First-principles data

Task: estimate the r2SCAN+rVV10 result for cubic HfTe2 (hafnium ditelluride) [Pa-3, No. 205].
Answer: energy difference ΔE with respect to the octahedral 1T phase 304.5 meV per atom

Task: estimate the SevenNet-l3i5 (machine-learned potential) result for orthorhombic FeTaS4 [Cmmm, No. 65] (+0.5% biaxial strain in the (001) plane).
Answer: E_strained − E_unstrained 0.399 meV per atom and mean in-plane stress σ∥ (positive = tensile) 0.732 GPa

Q: What does DFT-PBE give for tetragonal KCsClI [P4/mmm, No. 123]?
A: The calculated bandgap energy is 4.03 eV.

Q: What does DFT-PBE give for tetragonal Bi2CuO4 (copper bismuth oxide) [I4/mmm, No. 139] (on the lattice of Gd2CuO4)?
A: The density of electronic states g(E) within roughly 0.2 eV on either side of the Fermi level is 0.277 states/eV per atom.

When Si0.8C0.2 (alloy, amorphous) is measured, the band gap is 2.0 eV (film, plasma-deposited from SiH4 and C2H4).
Q: What does revTPSS give for CSi4 [R-3m]?
A: The calculated bandgap energy is 0.00 eV.

Q: What does MACE-MPA-0 (machine-learned potential) give for hexagonal Li4CuAsF3 [P6/mmm, No. 191] (at 4.5 GPa)?
A: The cell volume per atom is 12.8 A^3/atom.

Task: estimate the DFT-PBEsol result for Cs2LiSbI6 [Fm-3m] (+1.5% biaxial strain in the (001) plane, other dimensions held).
Answer: E_strained − E_unstrained 2.048 meV per atom and mean in-plane stress σ∥ (positive = tensile) 0.505 GPa

Q: What does DFT-HSE06 give for Pb3SnS4 [P4/mmm]?
A: The calculated minimum vertical band gap is 0.209 eV.

Q: What does EAM (force field) give for orthorhombic Au3Cu4 [Imm2, No. 44] (-2% biaxial strain in the (001) plane) (remark: doubtful: it relaxed to a cell whose proportions differ from the given one's by over 8%)?
A: The cell volume per atom is 13.6 A^3/atom.

Q: What does DFT-PBEsol give for Al2AsSb [Ima2]?
A: The cell volume per atom is 26.0 A^3/atom.

Task: estimate the PET-OMat-S (machine-learned potential) result for Ni6In2BiSb [Pmm2].
Answer: cell volume per atom 16.3 A^3/atom

Task: estimate the DFT-PBEsol result for zinc-blende SiGe (+3.38% shear strain between [110] and [001]).
Answer: E_strained − E_unstrained 5.299 meV per atom and shear stress 2.365 GPa

Task: estimate the PET-OMat-S (machine-learned potential) result for monoclinic Ga3AlAs4 [Cm, No. 8] (Cm order with 46% unlike pairs).
Answer: energy per atom referenced to the Pm atomic arrangement 0.185 meV per atom

Task: estimate the SevenNet-l3i5 (machine-learned potential) result for rhombohedral Hf2Zr2C3N [R-3m, No. 166] (-1.2% biaxial strain in the (0001) plane).
Answer: E_strained − E_unstrained 5.439 meV per atom and mean in-plane stress σ∥ (positive = tensile) -5.811 GPa

Q: What does DFT (LDA) give for trigonal Pb3HfZr2O9 [P3m1, No. 156]?
A: The CBM effective mass is 0.35 m_0.

Q: What does SevenNet-l3i5 (machine-learned potential) give for W2MoGeSi5 [Cm] (-2% uniaxial strain along [010])?
A: The E_strained − E_unstrained is 5.364 meV per atom and the applied uniaxial stress (σ > 0 for tension) is -6.207 GPa.

Measurements on unstrained CsCdCl3 (P63/mmc) find an optical gap of 4.75 eV (optical absorption).
Task: estimate the mBJ result for cubic perovskite cesium cadmium chloride (+3% biaxial strain in the (001) plane).
Answer: calculated minimum vertical band gap 4.201 eV

When Fe (Fm-3m) is measured, the volume is 11.89 Å³/atom (diffraction).
Q: What does AM05 give for austenite (iron) (remark: not the ground state; doubtful)?
A: The cell volume per atom is 9.8 A^3/atom.

Q: What does r2SCAN+rVV10 give for tetragonal CaZnO2 [P-4m2, No. 115]?
A: The ΔHf is -2.32 eV/atom.

Task: estimate the DFT-PBE result for monoclinic Ca2Mg4AsBi3 [Cm, No. 8] (remark: without LO-TO splitting).
Answer: highest Γ-point phonon frequency 273 cm^-1

Q: What does PET-OMat-S (machine-learned potential) give for orthorhombic GaAlAs2 [Pmc21, No. 26]?
A: The lowest optical-branch frequency at the BZ center (negative for an imaginary mode) is 55.59 cm^-1.

Q: What does PET-OMAD-S (machine-learned potential) give for tetragonal TaCu [P4/mmm, No. 123]?
A: The ΔHf is 0.09 eV/atom.

Q: What does PBE+D3(BJ) give for trigonal Mg6O4SeS [P-3m1, No. 164]?
A: The cell volume per atom is 12.5 A^3/atom.

Task: estimate the DFT-PBEsol result for CrNbC2 [P-6m2].
Answer: ΔHf -0.07 eV/atom